Lattice constant a: theory against experiment

NpFe2Si2 (I4/mmm): lab: 3.87 Å (ThCr2Si2 type) | calculated: GGA-PBEsol 3.907 Å
La3Ni2B2N3 (I4/mmm): lab: 3.712 Å (tetragonal); 3.729 Å (diffraction) | calculated: GGA-PBEsol 3.721 Å; r²SCAN 3.757 Å
CdPd3O4 (Pm-3n): lab: 5.742 Å (NaxPt3O4 type, X-ray powder diffraction); 5.741 Å (NaxPt3O4 type) | calculated: r²SCAN 5.758 Å
Er2Ni12As7 (P-6): lab: 9.351 Å (diffraction) | calculated: GGA-PBE 9.335 Å
AcH2 (Fm-3m): lab: 5.67 Å (CaF2 type, composition AcH2+x, x not established, X-ray diffraction) | calculated: r²SCAN 5.919 Å
C15 YbFe2 (Fd-3m): lab: 7.239 Å (MgCu2 type (C15)); 7.244 Å (C15 Laves, X-ray diffraction) | calculated: GGA-PBEsol 6.978 Å
Sc6OsTe2 (P-62m): lab: 7.66 Å (polycrystal, 295 K, powder X-ray diffraction); 7.627 Å (diffraction) | calculated: r²SCAN 7.712 Å
SrPt2Sb2 (P4/nmm): lab: 4.603 Å (CaBe2Ge2 type) | calculated: r²SCAN 4.72 Å
cubic Rb2MnF6: lab: 8.476 Å (powder, Debye-Scherrer X-ray diffraction); 8.528 Å (powder, experimental value quoted from Hoppe and Hofmann) | calculated: GGA-PBEsol 8.464 Å
Li7SbO6 (R3): lab: 5.393 Å (diffraction) | calculated: GGA-PBE 5.603 Å; r²SCAN 5.528 Å; GGA-PBEsol 5.561 Å
BaMnGe (P4/nmm): lab: 4.507 Å (powder, neutron diffraction at low temperature); 4.521 Å (diffraction) | calculated: r²SCAN 4.373 Å; DFT-LDA 3.946 Å; GGA-PBE 4.329 Å
lacunar spinel GaV4Se8 (F-43m): lab: 10.141 Å (cubic lacunar spinel, powder, 300 K, x-ray diffraction); 10.135 Å (diffraction) | calculated: r²SCAN 10.2 Å; DFT-LDA 9.894 Å; SCAN 10.18 Å
tolovkite (IrSbS): lab: 6.036 Å (pyrite type, 298 K, ordered) | calculated: r²SCAN 6.073 Å; HSE 6.035 Å
β-BeI2: lab: 12.19 Å (diffraction) | calculated: r²SCAN 12.7 Å; GGA-PBEsol 12.41 Å; r2SCAN0 12.69 Å
NpPt3 (P63/mmc): lab: 5.803 Å (TiNi3 type); 5.822 Å (X-ray powder diffractometry); 5.806 Å (TiNi3 type) | calculated: GGA-PBEsol 5.781 Å
PrAgSb2 (P4/nmm): lab: 4.349 Å (polycrystal, quoted from Sologub et al.) | calculated: GGA-PBEsol 4.33 Å